Calculations on a two-dimensional (2D) nanosheet of Sc₄O₃Se₃ with LAK yield a calculated band gap of 1.27 eV.
With PBEsol, we obtain for Zn₃CdO₄ [Amm2, #38] an elastic Debye temperature of 304.9 K.
Calculations on LaRu3Si2 [P6/mmm] with revTPSS yield a density of states within about 0.2 eV of the Fermi level of 0.897 states/eV per atom.
Calculations on hexagonal ZnTe [P6₃mc, #186] with PBE (remark: doubtful) yield a mean electronic relative permittivity of 8.767. When ZnTe (F-43m) is measured, the electronic permittivity is 7.3 (optical dielectric constant).
With rev-vdW-DF2, we obtain for Ge₇SiC₈ [P3m1, #156] (under biaxial strain of +1.6% in the (0001) plane) a calculated band gap of 0.00 eV.
With r2SCAN, we obtain for TiCaO₂F₂ [R3m, #160] (remark: doubtful: it includes the strain energy of another functional's geometry) a formation energy of -3.51 eV/atom.
Calculations on Ga₄In₄N₃As₅ [P3m1, #156] with PBE yield a density of 5.529 g/cm³, a mean distance to the nearest neighbour of 2.311 Å, a lattice constant a of 4.006 Å, a lattice constant c of 24.95 Å and a mean distance from the N site to its 4 nearest neighbours of 2.243 Å.
Calculations on zinc blende GaAs with SevenNet-0 (machine-learned potential) yield a volume of 23.8 Å³/atom. In the lab, GaAs (F-43m) shows a volume of 22.59 Å³/atom (diffraction).